Calculated properties

formula & space group & system & theory & remark & valence band maximum below the vacuum level [eV] & experiment \\
\hline
(10-10) wurtzite HgTe surface & P6$_{3}$mc, hexagonal & 16.0 Å film & HSE03 & - & 5.12 & HgTe (F-43m): ionisation energy 5.5 eV (photoelectric threshold) \\
monoclinic Ga1 In3 S1 Se3 & Cm, monoclinic & 2D sheet, 2 layers & HSEsol & doubtful & 6.01 & - \\
rock-salt CsCl & Fm-3m & (001) surface, 13.8 Å film & PBEsol & - & 5.82 & CsCl (Pm-3m): ionisation energy 7.71 eV (photoelectric threshold) \\
(11-20) trigonal Al1 B2 P3 surface & P3m1, trigonal & 3.4 Å film & PBE & - & 5.66 & - \\
(101) tetragonal Cu1 Li1 S1 surface & P4$_{2}$/mmc, tetragonal & 6.4 Å film & PBE+D3 & - & 3.49 & - \\
ReVS3Te & Pmn21 & sheet, 1 layer & LDA & doubtful & 4.82 & - \\
wurtzite ZnTe & P63mc & (10-10) surface, 14.8 Å film & PBE & - & 4.88 & ZnTe (F-43m): ionisation energy 5.79 eV \\
WMoS2Se2 & Cm & sheet, 1 layer & HSE06@PBE & - & 5.65 & - \\
CdSiCTe & P3m1 & (11-20) surface, 3.9 Å film & PBEsol & - & 5.27 & - \\
(110) tetragonal O2 Si1 surface & I-4, tetragonal & 18.8 Å film & r²SCAN & - & 8.43 & O2 Si1 (amorphous): ionisation energy 9.4 eV \\
(010) orthorhombic Ba1 Br1 Sb1 surface & Fdd2, orthorhombic & 7.7 Å film & PW91 & - & 3.07 & - \\
(11-20) rhombohedral Cd4 S1 Se1 Te2 surface & R3m, rhombohedral & 4.4 Å film & HSE06 & - & 6.13 & - \\
(110) tetragonal Cl1 Cs1 I1 Tl1 surface & P4mm, tetragonal & 13.7 Å film & LDA & - & 5.22 & - \\
(11-20) rhombohedral Al2 N1 P1 surface & R3m, rhombohedral & 6.9 Å film & PBEsol+D3(BJ) & - & 5.28 & - \\
(010) monoclinic Ge2 Sc2 Se2 Te3 surface & Cm, monoclinic & 5.7 Å film & PBEsol & - & 4.76 & - \\
(110) tetragonal ordered Ge$_{0.5}$Si$_{0.5}$O$_{2}$ surface & I4$_{1}$md, tetragonal & 8.6 Å film & PBEsol & - & 8.43 & - \\
(001) cubic Br1 Nb1 Se1 surface & F-43m, cubic & 10.3 Å film & LAK & - & 4.80 & - \\
(100) tetragonal Mg1 O1 surface & P4$_{2}$/mnm, tetragonal & 13.9 Å film & PBEsol+D3(BJ) & - & 5.55 & Mg1 O1 (rock-salt, Fm-3m): ionisation energy 6.7 eV ((100) face) \\
(001) monoclinic As1 Ir2 S2 Sb1 surface & P2$_{1}$, monoclinic & 17.7 Å film & PBEsol & - & 5.01 & - \\
InGaSe2 & R3m & sheet, 2 layers & HSE06@PBE & doubtful & 6.08 & - \\
GeSe2 & I-42d & (110) surface, 10.7 Å film & HSE06@PBE & - & 6.79 & - \\
Ba1 Cl1 H1 & - & thin film exposing the (100) face, about 9 Å thick, with Sr for the outermost Ba & PBE+D3(BJ) & - & 5.63 & - \\
ScInN2 & C2/m & (100) surface, 13.6 Å film & PBE & - & 4.10 & - \\
(10-11) corundum-type In$_{2}$S$_{3}$ surface & - & 5.5 Å film & WC & - & 6.00 & - \\
(10-10) wurtzite CdS surface & - & 7.3 Å film & PBE+D3(BJ) & - & 5.96 & CdS (P63mc): ionisation energy 7.21 eV \\
(0001) hexagonal K3 P1 surface & P6$_{3}$/mmc, hexagonal & 4.9 Å film & PBE0@PBE & - & 2.84 & - \\
chalcopyrite CuInSe2 & I-42d & (110) surface, 8.2 Å film & PBEsol & - & 5.05 & CuInSe2 (I-42d): ionisation energy 5.65 eV (single crystal, (011) face, photoelectron spectroscopy) \\
(11-20) trigonal Al2 In1 Sb3 surface & P3m1, trigonal & 6.7 Å film & r²SCAN & - & 5.06 & - \\
MgZnO2 & I41/amd & (001) surface, 4.3 Å film & HSE06@PBE & - & 5.98 & - \\
monoclinic S1 Te1 W1 & C2/m, monoclinic & 2D sheet, 2 layers & LDA & - & 4.89 & - \\
(11-20) rhombohedral As1 Sb1 Sn1 Zn1 surface & R3m, rhombohedral & 8.5 Å film & rev-vdW-DF2 & - & 4.74 & - \\
(100) orthorhombic Br1 Cu3 I2 surface & Imm2, orthorhombic & 4.2 Å film & PW91 & - & 4.00 & - \\